As measured, MnO2 (P42/mnm) has a volume of 9.21 Å³/atom (diffraction). At the r2SCAN+U level, MnO2 (Pa-3) shows a volume per atom of 8.6 A^3/atom.
According to r2SCAN, La2Ir5PbB2 (P4/mbm) has an E_f of -0.48 eV/atom.
At the r2SCAN+rVV10 level, K2CrF6 (P-3m1) (remark: the magnetic order is undecided) shows a largest local moment of 1.61 μ_B, a μ_0M_s of 0.19 T and an energetic preference for ferromagnetism over the lowest-lying alternative ordering of 0.0 meV per magnetic atom.
At the r2SCAN level, SnP4F2 (Pm) shows a magnetization M of 0.00 Bohr magnetons per atom.
At the HSE06 level, KAlS2 (P2_12_12_1) shows a calculated direct band gap of 4.53 eV.
At the r2SCAN level, ScRu2C2 (P-3m1) shows a volume per atom of 11.9 A^3/atom.
At the PBE level, FeSi-type AuBe shows an E_f of -0.14 eV/atom.
According to r2SCAN, TiZnGe (P6_3/mmc) has a theoretical density of 6.74 g cm⁻³, a ΔE vs. competing phases of 207 meV atom⁻¹, an E_coh of 3.58 eV/atom and a D(EF) of 0.57 per eV per atom.
At the rVV10 level, SiHBr3·H2O (P1) shows a theoretical density of 2.94 g cm⁻³.
At the r2SCAN level, KMn4AsSe3 (Pmc2_1) shows a calculated band gap of 1.25 eV.
At the r2SCAN+U level, Cs2KMnF6 (I4/mmm) shows an E_f of -3.02 eV/atom.
According to PBEsol, Co3Be2Si (P-3m1) has an E_f of -0.59 eV/atom.
At the HSEsol level, LaYCl3 (C2/m) shows an E_f of -2.11 eV/atom.
At the r2SCAN+rVV10 level, TlF (P2_13) shows a magnetization M of 0.00 Bohr magnetons per atom.
At the HSE06 level, Hg2ZnTe2Cl2 (I2_12_12_1) shows a calculated band gap of 2.40 eV.
According to PBE, Na4CoO3 (Cc) has a magnetization M of 0.00 Bohr magnetons per atom.
When NaScO2 (R-3m) is measured, the volume is 11.77 Å³/atom (diffraction). According to PBE, O3-NaScO2 has a volume per atom of 12.0 A^3/atom.
At the PET-MAD, harmonic (on a structure that the potential relaxed and DFT didn't) level, Ba3Cu2Cd4Ge6 (I4/mmm) shows a lowest Γ-point optical phonon frequency from a machine-learned potential (negative if imaginary) of 19 1/cm, a MLIP highest zone-center phonon frequency without the non-analytical correction of 196 1/cm, a lowest phonon frequency at cell-doubling wavevectors from a machine-learning potential (negative if imaginary) of 18 1/cm, an imaginary soft-mode frequency from an ML potential (most negative value, 0 if none) of 0 1/cm, a highest phonon wavenumber calculated with a machine-learning force field of 196 1/cm and a first moment of the normalised phonon DOS from a machine-learned potential of 107 1/cm.
According to r2SCAN+rVV10, Pd2InTe4 (C2/m) has a magnetization M of 0.00 Bohr magnetons per atom.
When EuS (Fm-3m) is measured, the density is 5.75 g/cm³ (cubic, theoretical density). At the HSE06+D3 level, rock-salt EuS (Fm-3m) shows a calculated direct band gap of 0.66 eV and a theoretical density of 6.08 g cm⁻³.
According to r2SCAN, BeAlON (P-3m1) has a theoretical density of 3.55 g cm⁻³, a ΔE vs. competing phases of 140 meV atom⁻¹ and an E_coh of 5.92 eV/atom.
According to AFQMC on cohesion (with the RPA's size correction), CaCN2 (I4/mcm) has an AFQMC cohesive energy of 5.64 eV/atom and a ratio of the correlation contribution to the total cohesive energy of 38 %.
According to r2SCAN+D4, Si2I3Br2 (P-1) has an E_f of -0.36 eV/atom.
According to r2SCAN, MnGaIr2O5F3 (Pmn2_1) has a bulk modulus K of 174 GPa.
At the r2SCAN level, RbCaFe4As4 (P4/mmm) shows a theoretical density of 5.23 g cm⁻³, a ΔE vs. competing phases of 6 meV atom⁻¹, an E_coh of 3.76 eV/atom and a D(EF) of 0.56 per eV per atom.
At the r2SCAN level, Sr2TaO4 (I4/mmm) shows a theoretical density of 6.85 g cm⁻³, an E_coh of 6.34 eV/atom and a D(EF) of 0.26 per eV per atom.
According to PBE, K2HgSnTe4 (I-42m) has a calculated band gap of 0.49 eV.
At the r2SCAN level, KAu3Sn2 (C2/c) shows a volume per atom of 28.4 A^3/atom.
According to HSE06+D3, Sn2OF2 (C2/m) has a magnetization M of 0.00 Bohr magnetons per atom.
At the r2SCAN level, HfMnIr2 (Pmmm) shows a theoretical density of 16.30 g cm⁻³, a ΔE vs. competing phases of 36 meV atom⁻¹, an E_coh of 6.75 eV/atom and a D(EF) of 0.27 per eV per atom.
In experiments on MnI2 (trigonal, P-3m1), the ordered moment is 4.6 μB (for Mn, 1.3 K). At the r2SCAN+rVV10 level, MnI2 (Ibam) shows a largest local moment of 4.34 μ_B, a μ_0M_s of 0.00 T and an energetic preference for ferromagnetism over the lowest-lying alternative ordering of -121.3 meV per magnetic atom.
According to HSE06, Na2AgBr3 (P4/nmm) has a calculated direct band gap of 2.78 eV.